ordered Hf₀.₂₅Ti₀.₇₅O₂ (space group No. 71), neutral Ti vacancy (site 1 of 2), supercell size: 36 atoms / PBEsol / mean outward displacement of first-shell atoms from the defect site: 0.180 Å / displacement d_max of the most displaced host atom: 0.298 Å
GaS, neutral Ga vacancy in a sheet, 36-atom host supercell, Ga-rich regime / PBE+D3(BJ) (remark: doubtful: it includes the strain energy of another functional's geometry) / defect formation energy: 3.53 eV
ordered Hf₀.₅Zr₀.₂₅Ti₀.₂₅O₂ (space group No. 25), F at the O position (site 2 of 6), on 1 of 16 sublattice sites / PBE / lattice parameter a: 3.980 Å / unit-cell parameter b: 6.446 Å / cell length c: 9.502 Å / mean dopant–neighbour distance over the 2 closest atoms: 2.051 Å / relative variation of the volume per atom: 1.243 %
C₂PdRb₂ (space group No. 164), (112̄0) slab, thickness t = 5.3 Å / HSE06@PBE / calculated direct band gap: 1.754 eV [experimental value: bulk C2PdRb2 (P-3m1): smallest direct gap 2.77 eV (powder, diffuse reflectance)]
BaTiO3 (space group Pm), neutral Ba vacancy, 30-atom cell, from the pure elements / MACE-MPA-0+D3(BJ) (machine-learned potential) / defect formation energy: 8.92 eV
InSe (space group No. 160) / HSE06@PBE / calculated direct band gap: 0.898 eV [experimental value: smallest direct gap 1.35 eV (rhombohedral)]
NiCu3 (space group R-3m), (11-20) surface, 4.9 Å film / LDA / work function φ: 4.80 eV
AlSi₂Y₂ (space group No. 12), neutral Y vacancy, (001)-oriented, in-plane biaxial strain of +1.5%, supercell size 35 atoms / r2SCAN / density of states within about 0.4 eV of the Fermi energy: 0.452 states/eV per atom
Fe₃Y (space group No. 166), Co at the Fe position (site 1 of 3), with 3.7% cobalt / PBEsol / density of states within about 0.4 eV of the Fermi energy: 1.035 states/eV per atom / spin polarisation in the vicinity of the Fermi level: -12.63 % / total spin magnetic moment of the cell: 43.94 μB / largest atomic spin magnetic moment: 2.044 μB
ordered Ge₀.₅Si₂.₅N₄ (space group No. 6), O at the N position (site 5 of 8), on 1 of 16 sublattice sites / PBEsol+D3 (remark: doubtful) / total spin magnetic moment of the cell: 0.327 μB / largest atomic spin magnetic moment: 0.032 μB
ordered Mg₀.₅Zn₀.₅SnO₃ (space group No. 146), neutral Sn vacancy (site 2 of 2), supercell size: 40 atoms / LDA / total spin magnetic moment of the cell: 4 μB / largest atomic spin magnetic moment: 0.555 μB
B1 BrLi, (001) slab, thickness t = 16.2 Å / PET-OMat-S (machine-learned potential) / surface energy γ: 0.09 J/m²